Computed values

r2SCAN run on L12 TaCo3 finished: V/N = 11.7 Å3/atom; vs measured: volume 12.36 Å³/atom (diffraction)
HSE06 run on Fe4Pt4Ni [I4/mmm] finished: V/N = 13.9 Å3/atom
PBEsol run on ordered Cs0.5Li0.5Sn2Cl5 [I422] finished: V/N = 26.6 Å3/atom
PET-OMat-S+D3(BJ) (machine-learned potential) run on C8H12Cl4N4O2V2 [P-1], at 2 GPa finished: V/N = 11.4 Å3/atom; vs measured: C8H12Cl4N4O2V2 (P-1) at ambient pressure: volume 13.76 Å³/atom (120 K, diffraction)
PET-OMAD-S (machine-learned potential) run on WFe3Si2 [P4/mmm], at 3 GPa finished: V/N = 10.9 Å3/atom
MACE-MPA-0 (machine-learned potential) run on CrNi2Al3 [P4/mmm], -2% biaxial strain in the (001) plane (remark: not the ground state) finished: V/N = 12.6 Å3/atom
r2SCAN run on Ti2GaC MAX phase, +1.2% axial strain in the [0001] direction finished: V/N = 13.8 Å3/atom
r2SCAN run on Ba2PbMoO6 [C2/m] finished: V/N = 16.1 Å3/atom
PBEsol run on SrAuZn2Ga [I4mm] finished: V/N = 20.3 Å3/atom
HSE06 run on Zr2B3 [Cmcm], +2% uniaxial strain along [001] finished: V/N = 11.6 Å3/atom
r2SCAN run on Zr2IrCo3Si4 [P-4m2] finished: V/N = 13.9 Å3/atom
r²SCAN+SOC run on LuNb2Al4 [I4/mmm], (001) plane strained biaxially by +1% finished: V/N = 18.4 Å3/atom
MACE-MPA-0 (machine-learned potential) run on Pb3Nb2HfO9 [P-3m1] finished: V/N = 14.1 Å3/atom
MEAM (force field) run on Mn2FeCoNi2 [P3m1] finished: V/N = 11.7 Å3/atom
r2SCAN run on Ru [Fm-3m], +0.5% biaxial strain in the (111) plane finished: V/N = 13.7 Å3/atom; vs measured: unstrained Ru (P63/mmc): volume 13.55 Å³/atom (diffraction)
r2SCAN run on In4B2As5Sb [P3m1] finished: V/N = 24.5 Å3/atom
SCAN+rVV10 run on Ag2SiTe3 [Imm2], -1.5% axial strain in the [100] direction finished: V/N = 29.3 Å3/atom
r²SCAN0 run on Cu2HgSiSe4 [I-42m] finished: V/N = 22.3 Å3/atom
PBEsol run on Ta2Co2AlBi [I-42d] finished: V/N = 16.8 Å3/atom
PBEsol run on B3Al5As3Bi5 [R3m] finished: V/N = 24.2 Å3/atom
r2SCAN run on CdGePSb [P1], P1 ordering, 58% unlike pairs finished: V/N = 26.8 Å3/atom
PBEsol run on BaLi4As2 [R-3m] finished: V/N = 20.4 Å3/atom
r2SCAN run on CsTlZn2P2 [P-3m1] finished: V/N = 25.9 Å3/atom
MACE-MPA-0 (machine-learned potential) run on copper(II) aluminate spinel, -0.5% axial strain in the [111] direction finished: V/N = 9.7 Å3/atom; vs measured: unstrained CuAl2O4 (Fd-3m): volume 9.40 Å³/atom (diffraction)